Calculated properties

1. BaAsF (space group Cmcm), (001) surface, 4.3 Å film: optPBE-vdW E<sub>vac</sub> − E<sub>F</sub> 3.59 eV
2. La4 N2 O1 (11-20) surface (space group R-3m), 3.6 Å thin film: DFT-PBEsol E<sub>vac</sub> − E<sub>F</sub> 2.75 eV
3. SrRhGa (space group P4/nmm), (101) surface, 11.2 Å film: DFT-PBEsol E<sub>vac</sub> − E<sub>F</sub> 3.79 eV
4. vanadium molybdenum silicide VMoSi (space group P-62m), (10-10) facet, 5.7 Å thin film: DFT (LDA) E<sub>vac</sub> − E<sub>F</sub> 5.18 eV
5. Ti2Ru3Ga (space group P-3m1), (10-10) surface, 7.4 Å film: r2SCAN+SOC E<sub>vac</sub> − E<sub>F</sub> 4.09 eV
6. Sc<sub>3</sub>Ru<sub>2</sub>Ni intermetallic (space group P4/mmm), (110) facet, 9.0 Å thin film: DFT-HSE06 E<sub>vac</sub> − E<sub>F</sub> 3.93 eV
7. Mg<sub>2</sub>PdGa<sub>3</sub> intermetallic (space group P6<sub>3</sub>/mmc), (10-10) facet, 9.0 Å thin film: GAM E<sub>vac</sub> − E<sub>F</sub> 3.71 eV
8. IrNiCu2 (space group P4mm), (110) surface, 9.2 Å film: DFT-r2SCAN E<sub>vac</sub> − E<sub>F</sub> 5.01 eV
9. Co3PtPd (space group R3m), (11-20) surface, 5.3 Å film: DFT-r2SCAN E<sub>vac</sub> − E<sub>F</sub> 4.60 eV
10. Cl2 Co1 S2 (001) surface (space group C2/m), 20.9 Å thin film: HISS (remark: doubtful: a missing or small moment may come from starting with too little spin, or none) E<sub>vac</sub> − E<sub>F</sub> 6.40 eV
11. iridium monosilicide (010) surface (space group P2<sub>1</sub>/c), 11.4 Å thin film: DFT-HSE06 E<sub>vac</sub> − E<sub>F</sub> 4.75 eV [measured: IrSi (Pnma): work function 5.08 eV (photoemission in UHV)]
12. PtNiAgAl<sub>3</sub> intermetallic (space group P3m1), (11-20) facet, 7.2 Å thin film: EV93 E<sub>vac</sub> − E<sub>F</sub> 3.99 eV
13. barium copper oxide Ba<sub>3</sub>Cu<sub>2</sub>O<sub>5</sub> (space group Immm), (010) facet, 8.1 Å thin film: BEEF-vdW E<sub>vac</sub> − E<sub>F</sub> 3.47 eV
14. TiZnBi intermetallic (space group I4/mmm), (001) facet, 13.7 Å thin film: DFT-PBEsol E<sub>vac</sub> − E<sub>F</sub> 4.17 eV
15. PtNi<sub>2</sub>Cu<sub>3</sub> intermetallic (space group P-6m2), (11-20) facet, 5.2 Å thin film: DFT-r2SCAN E<sub>vac</sub> − E<sub>F</sub> 4.62 eV
16. Co<sub>4</sub>Cu intermetallic, (110)-oriented slab, film thickness ~12 Å, {210}-oriented with respect to the parent cubic axes, Ni in place of the outermost Co: DFT-r2SCAN E<sub>vac</sub> − E<sub>F</sub> 4.24 eV